hexagonal Lu1 Rb1 S2 (space group P6_3/mmc, No. 194) by MACE-MPA-0 (machine-learned potential) => volume 26.6 Å³/atom [experiment: Lu1 Rb1 S2 (R-3m): volume = 26.25 Å³/atom (293 K, diffraction)]
tetragonal Cs1 H1 I2 (space group I4/mcm, No. 140) by r2SCAN+SOC => volume 42.9 Å³/atom
tetragonal Ag2 Al4 Ir1 Pt1 (space group P4mm, No. 99) by r2SCAN => volume 15.1 Å³/atom
tetragonal Br2 Cl4 Se1 Tl2 (space group I4/mmm, No. 139), +3% biaxial strain in the (001) plane by HSE06 => volume 30.8 Å³/atom
BaAg2GeS3Se (space group P21), -2% biaxial strain in the (100) plane by r2SCAN => volume 24.4 Å³/atom
orthorhombic Bi1 Ir1 O8 Tl2 (space group Cmmm, No. 65) by r2SCAN => volume 13.7 Å³/atom
scheelite-type CaMoO4 (space group I4_1/a, No. 88) by PET-MAD-S 1.6 (machine-learned potential) => volume 13.0 Å³/atom [experiment: volume = 12.99 Å³/atom (298 K, diffraction)]
orthorhombic Ge1 P1 Zr3 (space group Cmcm, No. 63) by r2SCAN => volume 20.1 Å³/atom
trigonal Ge3 Sn4 (space group P-3m1, No. 164) by PBEsol => volume 24.2 Å³/atom
rhombohedral Au4 In3 Sb2 Sn3 (space group R3m, No. 160) by PET-OMAD-S (machine-learned potential) => volume 24.6 Å³/atom
rhombohedral Ga3 Mg1 Ni4 (space group R-3m, No. 166), at 2 GPa by PET-OMat-S (machine-learned potential) => volume 12.5 Å³/atom
tetragonal Co1 Pt5 (space group P4/mmm, No. 123) by EAM (force field) => volume 14.3 Å³/atom
triclinic C10H6Se2 (space group P-1, No. 2), at 0.5 GPa by rVV10 => volume 11.3 Å³/atom [experiment: C10H6Se2 (P-1) at ambient pressure: volume = 12.25 Å³/atom (298 K, diffraction)]
tetragonal Cs1 F5 Pb2 (space group I4/mmm, No. 139) by rev-vdW-DF2 => volume 19.6 Å³/atom
Ga7AlSe8 (space group P3m1) by rVV10 => volume 25.7 Å³/atom
SnMgSe2 (space group Pmmn) by r2SCAN+rVV10 => volume 28.2 Å³/atom